DFT results

At the HSE06 hybrid DFT level, Ag3PdAu2Sn8 (space group Pm) shows a density of electronic states g(E) within roughly 0.4 eV on either side of the Fermi level of 0.340 states/eV per atom. At the HSE06 hybrid DFT level, Zr<sub>6</sub>PtPd(100) surface (space group I4/mmm) (11.7 Å film) (remark: doubtful: it includes the strain energy of another functional's geometry) shows a specific surface energy of 1.64 J m-2. At the DFT (PBEsol) level, a neutral Hf-site vacancy (V<sub>Hf</sub>) (next to 3 C and 3 N) in Hf<sub>2</sub>TaC<sub>2</sub>N (space group P3m1) (54-atom cell, from the pure elements) shows a defect formation energy of 4.92 eV. At the HSE06 hybrid DFT level, I replacing Te (I<sub>Te</sub>) (site 1 of 3) in TiSn<sub>3</sub>S<sub>4</sub>Te<sub>4</sub> (space group Cm) (1 in 8) shows a computed HOMO-LUMO gap of 0.000 eV. According to DFT (PBEsol), the (11-20) surface of KLaSSe (space group R3m) (10.8 Å film) has a CBM depth below vacuum of 2.33 eV. According to DFT (PBEsol), RuRh<sub>2</sub>Pt(100) surface (space group I-4m2) (7.6 Å film) has a computed band gap E<sub>g</sub> of 0.00 eV. According to r2SCAN+SOC, a freestanding sheet of HfSeHBr (space group R3m) (2 layers) has an effective mass of electrons of 1.97 m_0. At the r2SCAN meta-GGA level, Pb substituting for Al in Ti3AlC (space group Pm-3m) (1 in 8) shows a substitutional energy of 0.68 eV. At the HSE06 hybrid DFT level, Fe<sub>4</sub>ZnGa(100) surface (space group C2/m) (3.5 Å film) shows a net magnetic moment μ of 2.17 μB/atom. At the r2SCAN meta-GGA level, a neutral Sn-site vacancy (V<sub>Sn</sub>) (12-fold site) in Sr<sub>3</sub>Pd<sub>4</sub>Sn<sub>7</sub> (space group P-1) (28-atom cell) shows a density of electronic states g(E) within roughly 0.4 eV on either side of the Fermi level of 0.436 states/eV per atom. In the lab, CaO (Fm-3m) shows a volume of 13.94 Å³/atom (298 K, diffraction). At the PET-OMat-S (machine-learned potential) level, CaO shows a cell volume per atom of 14.2 Å^3/atom. Experimentally, Au (Fm-3m) has a mean surface energy of 1.41 J/m² (near melting point). According to HSE03, 2H-Au(11-20) surface (4.3 Å film) (remark: doubtful: it includes the strain energy of another functional's geometry) has a specific surface energy of 0.99 J m-2. According to DFT (PBEsol), a (11-20) film of ZrTa2WC4 (about 8 Å thick) has a WF of 3.96 eV. At the LDA (VWN) level, B2 PdAl (space group Pm-3m) shows a density of electronic states g(E) within roughly 0.4 eV on either side of the Fermi level of 0.339 states/eV per atom. At the r2SCAN+rVV10 level, PdNi<sub>3</sub>GeSi(11-20) surface (space group P3m1) (5.9 Å film) shows a WF of 4.87 eV. According to r2SCAN meta-GGA, WRh<sub>3</sub>Al<sub>2</sub>(110) surface (space group P4/mmm) (12.1 Å film) has a computed band gap E<sub>g</sub> of 0.00 eV.